{"compound": "La1 O8 Si2 Ta1", "space_group": "I4̄m2", "method": "PBEsol", "atomic volume [Å3/atom]": 11.8}
{"compound": "HfTa3Al2C2", "space_group": "P3m1", "method": "LDA", "remark": "doubtful: it includes the strain energy of another functional's geometry", "E_form [eV per atom]": -0.64}
{"compound": "Al2 Ge1 O6 Zn1", "space_group": "P3̄m1", "system": "fixed ZnAl₂SnO₆ cell", "method": "PBE+D3(BJ)", "average nearest-neighbour interatomic distance [Å]": 1.880, "Ge-site bond length averaged over the 6 nearest neighbours [Å]": 2.016}
{"compound": "Cs2 Nb1 O6 Ta1", "space_group": "Pmm2", "system": "(001) biaxial strain, ε = -1.2%", "method": "PBE", "remark": "doubtful", "harmonic average of the effective mass of holes over crystal directions [m₀]": 1.617}
{"compound": "CsGeI3", "space_group": "R3m", "method": "r2SCAN", "atomic volume [Å3/atom]": 44.2, "expt.": "volume 42.79 Å³/atom (293 K, diffraction)"}
{"compound": "Hg5 S4 Se1", "space_group": "R3m", "method": "Stillinger-Weber (force field)", "G_VRH [GPa]": 22.98, "E_VRH [GPa]": 61.64, "elastic tensor component C11 [GPa]": 97.40, "elastic tensor component C12 [GPa]": 51.00, "elastic tensor component C13 [GPa]": 46.10, "elastic tensor component C33 [GPa]": 101.7}
{"compound": "Co1 Cu1", "space_group": "P6̄m2", "method": "PBE", "net spin moment [μ_B/atom]": 0.83}
{"compound": "Ag1 Mo1", "space_group": "Cmmm", "system": "(001) biaxial strain, ε = -1.6%", "method": "PET-OMat-S (machine-learned potential)", "E_strained − E_unstrained [meV atom⁻¹]": 8.388, "avg. in-plane stress (+ = tension) [GPa]": -5.316}